Simulation summary

Formula	Space group	Case	expt.	Functional	Remark	Result
VGaY2O7	Cm	-0.75% uniaxial strain along [010]	-	SevenNet-l3i5 (machine-learned potential)	-	atomic volume 14.9 A^3/atom
InCdLa6C2	P4/mmm	+1.6% biaxial strain in the (110) plane	-	DFT-PBEsol	-	D(E) averaged from about 0.2 eV below to about 0.2 eV above E_F 1.010 states/eV per atom; total energy per atom referenced to zero strain 4.424 meV atom⁻¹; half-trace of the in-plane stress tensor (compression negative) 1.626 GPa
2H-SiC	P63mc	-0.5% uniaxial strain along [0001]	unstrained SiC (P63mc): volume = 10.34 Å³/atom (diffraction)	PET-OMAD-S (machine-learned potential)	-	atomic volume 10.3 A^3/atom
CsCl-type AlCo	-	-	formation enthalpy = -26.4 kcal/mol (298 K)	SevenNet-0 (machine-learned potential)	-	ΔE_f -0.64 eV atom⁻¹
AsTaTe4	Cmmm	at 0.5 GPa	-	DFT-PBE	-	atomic volume 30.9 A^3/atom
NiPtGe2	P21/m	+1% biaxial strain in the (001) plane, other dimensions held	-	DFT-PBE	-	D(E) averaged from about 0.2 eV below to about 0.2 eV above E_F 0.386 states/eV per atom; total energy per atom referenced to zero strain 2.817 meV atom⁻¹; half-trace of the in-plane stress tensor (compression negative) 3.066 GPa
cubic GeSe	-	-	GeSe (Pnma): volume = 22.57 Å³/atom (diffraction)	PBE+SOC	-	atomic volume 22.7 A^3/atom
SiO2	I41/amd	-	SiO2 (amorphous): density = 2.27 g/cm³ (300 K)	DFT-PBEsol	-	D_calc 3.849 g/cc; average distance from each atom to its closest neighbor 1.763 Å; cell length a 3.503 Å; length of lattice vector c 8.449 Å; shortest Si nearest-neighbor distance 1.763 Å
Al2RuBiO6	R3	-	-	DFT-PBEsol	-	net spin moment 0.10 μ_B/atom
PdPt3Mo2	Pmm2	+1% biaxial strain in the (001) plane	-	DFT (r2SCAN)	-	D(E) averaged from about 0.2 eV below to about 0.2 eV above E_F 0.599 states/eV per atom
ZrO2	P42/nmc	-	volume = 11.13 Å³/atom (diffraction)	vdW-DF-cx	-	atomic volume 11.2 A^3/atom
bcc Sb	-	-	Sb (R-3m): volume = 30.21 Å³/atom (299 K, diffraction)	PET-OMat-S (machine-learned potential)	-	atomic volume 27.3 A^3/atom
ordered Sn0.4375Ge0.125Si0.4375	P3m1	-	-	PET-MAD-S 1.6 (machine-learned potential)	without LO-TO splitting	maximum zone-center phonon frequency (no LO-TO splitting) 459 1/cm
Ge4S2SeTe	Pm	-	-	rev-vdW-DF2	doubtful	electron effective mass 0.43 m_e
SnMgLi	P63/mmc	-	-	PBE+rVV10L	-	D(E) averaged from about 0.2 eV below to about 0.2 eV above E_F 0.420 states/eV per atom
Cr4Zr9Si	P63/mmc	-	-	DFT-PBE	-	atomic volume 19.3 A^3/atom